Hf₂NbCr₂N₅ (space group R3m), biaxially strained by -1% in the (0001) plane | LDA | atomic volume 10 Å³/atom
Mg2ZnN2 (space group I4/mmm) | PET-OMat-S (machine-learned potential) | atomic volume 12 Å³/atom
half-Heusler ZrNiSn (space group F4̄3m) | PET-OMat-S+D3(BJ) (machine-learned potential) | atomic volume 19 Å³/atom; vs expt.: volume 19.04 Å³/atom (diffraction)
rutile GeO₂ | PBE | atomic volume 10 Å³/atom; vs expt.: volume 9.23 Å³/atom (diffraction)
AgY₂Ge₂ (space group P4/mbm), biaxially strained by -1% in the (100) plane | PBEsol | atomic volume 21 Å³/atom
W₂CrMoO₁₂ (space group Imm2) | PET-MAD-S 1.6 (machine-learned potential) | atomic volume 14 Å³/atom
Mg₂AsI (space group R3m), biaxially strained by +1.5% in the (0001) plane | LDA | atomic volume 31 Å³/atom
Ge2Sb2Se2Te3 (space group Cm), +0.5% uniaxial strain along [100] | PET-OMat-S (machine-learned potential) | atomic volume 31 Å³/atom
TiNbSi₄ (space group F222), under uniaxial strain of +1.6% in the [100] direction | PBE | atomic volume 15 Å³/atom
NiAuSn₈ (space group C222) | SevenNet-0 (machine-learned potential) | atomic volume 25 Å³/atom
TiSO₅ (space group Pnma), biaxially strained by -0.8% in the (001) plane | PBEsol | atomic volume 14 Å³/atom; vs expt.: unstrained TiSO5 (Pnma): volume 12.95 Å³/atom (298 K, diffraction)
KRu4O8 (space group I4/m), +1% uniaxial strain along [001] | PBE | atomic volume 12 Å³/atom; vs expt.: unstrained KRu4O8 (I4/m): volume 11.75 Å³/atom (diffraction)
L12 FePt₃ (space group Pm3̄m) | optB88-vdW (remark: not the ground state) | atomic volume 15 Å³/atom; vs expt.: volume 14.42 Å³/atom (diffraction)
ordered Na₀.₅Li₀.₅S (space group P3̄m1) | MACE-MPA-0+D3(BJ) (machine-learned potential) | atomic volume 18 Å³/atom
ordered Sc₀.₅In₀.₅N (space group R3̄m) | PET-MAD-S 1.6 (machine-learned potential) | atomic volume 12 Å³/atom
YSc₂InN₄ (space group I4̄m2) | PBE | atomic volume 13 Å³/atom